1. SnWO5 (I4mm): PET-OMat-S+D3(BJ) (machine-learned potential) V/N 19 Å^3/atom
2. Na2PdC2 (P-3m1), -2% biaxial strain in the (0001) plane: GLLB-SC calculated minimum direct band gap 2.332 eV [experiment: unstrained Na2PdC2 (P-3m1): smallest direct gap = 2.09 eV (powder, diffuse reflectance)]
3. GaAl3As4 (Pm): GW (G₀W₀@PBE) calculated minimum direct band gap 1.783 eV [experiment: Ga0.25Al0.75As (alloy, F-43m): smallest direct gap = 2.42 eV (300 K, Schottky barrier photoresponse)]
4. NbMo3S7Se (P3m1), at 4 GPa: GFN1-xTB (tight binding) calculated E_gap 0.0 eV
5. PHF2 (P212121), +1% equibiaxial strain in (001): PBE0@PBE calculated E_gap 5.0 eV
6. WMoO4 (P-6m2): PET-MAD-S 1.6+D3(BJ) (machine-learned potential) second-order elastic constant C44 12.21 GPa, VRH Poisson's ratio 0.222
7. HfZrN2 (P-3m1), P-3m1 configuration, 12% heteroatomic pairs: MS2 density of states within about 0.4 eV of the Fermi energy 0.260 states/eV per atom
8. GeSiO4 (Cmmm), +2% equibiaxial strain in (001): PBEsol softest optical mode frequency at q = 0 (negative if unstable) 186.4 cm-1, mean electronic dielectric constant ε_∞ 3.937